DFT results

DFT (PBEsol) gives Cd₃Ni (Pm3̄m) a volume per atom of 17 Å^3/atom.
SevenNet-l3i5+D3(BJ) (machine-learned potential) predicts that bromoform (CHBr₃) (P6₃) (at 3 GPa) has a volume per atom of 20 Å^3/atom.
PET-OMat-S (machine-learned potential) predicts that MnCr₂ (C2/m) (-3% biaxial strain in the (010) plane) has a volume per atom of 11 Å^3/atom.
WC predicts that CoRhMnHf (F4̄3m) has a volume per atom of 14 Å^3/atom.
DFT (PBEsol) gives Sr3Sb2O8 (R-3m) (-1% biaxial strain in the (0001) plane) a volume per atom of 15 Å^3/atom.
r2SCAN meta-GGA gives rutile RuO₂ a volume per atom of 10 Å^3/atom. Experimentally, RuO2 (P42/mnm) has a volume of 10.45 Å³/atom (diffraction).
r²SCAN+D3(BJ)-ATM gives C₈H₆N₂S₆ (P2₁/c) (at 1 GPa) a volume per atom of 13 Å^3/atom. In experiments on C8H6N2S6 (P21/c) at ambient pressure, the volume is 13.60 Å³/atom (150 K, diffraction).
r2SCAN meta-GGA predicts that IrNi3Cu6Al2 (P3m1) has a volume per atom of 12 Å^3/atom.